tetragonal TlInTe2 in I4/mcm, shear strain of +1.5% between the [100] and [001] directions | PBEsol | calculated electronic band gap 0.49 eV [measured: unstrained TlInTe2 (I4/mcm): band gap = 0.86 eV (indirect)]
LaYGa2O6 in P4/mmm | PBE0@PBE | calculated electronic band gap 5.51 eV
wurtzite ZnSe in P63mc, +0.5% uniaxial strain along [0001] | PW91 | calculated electronic band gap 1.34 eV [measured: unstrained ZnSe (wurtzite, P63mc): band gap = 2.8 eV (0 K, direct)]
HgZnSe2 in C2/m, same cell size and shape as HgZnTe2 | PBEsol+D3(BJ) | calculated electronic band gap 0.32 eV
Ca2SnTeO6 in C2/m | PBEsol | calculated electronic band gap 1.34 eV
MnFe2Co in Pmmm, -0.75% uniaxial strain parallel to [100] | WC | calculated electronic band gap 0.00 eV
PtSSe, sheet, -3% biaxial strain in its plane | BLYP | calculated electronic band gap 1.45 eV
Hf3N4 in Fd-3m | HSE06@PBE | calculated electronic band gap 2.00 eV [measured: Hf3N4 (I-43d): band gap = 1.8 eV (at an unstated temperature, by x-ray absorption and emission)]
PtReSe4 in P3m1, at 4.5 GPa | LDA | calculated electronic band gap 0.00 eV
rock-salt LiCl in Fm-3m, +2% biaxial strain in the (110) plane | GW (G0W0 from PBE) | calculated electronic band gap 8.98 eV [measured: unstrained LiCl (NaCl structure, Fm-3m): band gap = 9.4 eV]
CdZnW2O8 in P2 | HSE06@PBE | calculated electronic band gap 4.71 eV
MgZn3O4 in Pmm2, biaxially strained by +1.5% in the (001) plane, cell otherwise fixed | BLYP+D3 | calculated electronic band gap 1.38 eV [measured: MgZn3O4 (alloy, P63mc): band gap = 3.83 eV (film, optical absorption)]
ScTaO4 in P-4m2 | HSE06 | calculated electronic band gap 4.07 eV
Cu6SbAsS8 in Pm, biaxially strained by -2.4% in the (100) plane | LDA | calculated electronic band gap 0.00 eV
ZrNBr, sheet, biaxially strained in plane by +1% | HSE06 | calculated electronic band gap 2.66 eV
BaLiTeF in P4/nmm, -0.8% biaxial strain in the (110) plane | PBE | calculated electronic band gap 2.63 eV
Li2HfO3 in C2/m, biaxially strained by +2% in the (001) plane | HSE06@PBE | calculated electronic band gap 5.97 eV
GeSb2Se2Te2, sheet, in-plane uniaxial ε = +1%, ⊥ shortest lattice translation | HSE06@PBE | calculated electronic band gap 0.80 eV
BaPbHf2O6 in P4/mmm, biaxially strained by -1.6% in the (001) plane | PBE | calculated electronic band gap 3.45 eV
D03 Cr3Al in Fm-3m | WC (remark: doubtful) | calculated electronic band gap 0.00 eV
Ge3Hf3N8 in P-6, -1% biaxial strain in the (0001) plane | PBEsol | calculated electronic band gap 1.51 eV
CdGeNBi in P3m1 | PBEsol | calculated electronic band gap 0.00 eV
ZnHgSeTe in P3m1 | HSEsol | calculated electronic band gap 0.55 eV
Mo6PbS8 in R-3, -1.2% biaxial strain in the (0001) plane | GFN1-xTB (tight binding) | calculated electronic band gap 0.00 eV
Y2CrMnO6 in P-6m2, +2.4% biaxial strain in the (10-10) plane, other dimensions held | PBE | calculated electronic band gap 0.00 eV
WGePt in I4mm, same cell size and shape as WGeSi | PBE | calculated electronic band gap 0.00 eV
SbTaF8 in Cmmm | r²SCAN+rVV10 | calculated electronic band gap 2.69 eV
Ta2O5 in I4/mmm, under an applied pressure of 6 GPa | HSE06@PBE | calculated electronic band gap 3.58 eV [measured: Ta2O5 (Amm2) at ambient pressure: band gap = 4.0 eV (powder, diffuse reflectance)]
Pb2ZrTiO6 in P4/mcc | PBEsol+U | calculated electronic band gap 2.12 eV
GeSiCSn in Pmm2, under an applied pressure of 1.5 GPa | PBEsol | calculated electronic band gap 0.00 eV
Cs2FBr in R-3m | r²SCAN | calculated electronic band gap 4.97 eV
In2NSb in P4/mmm | PBEsol | calculated electronic band gap 0.00 eV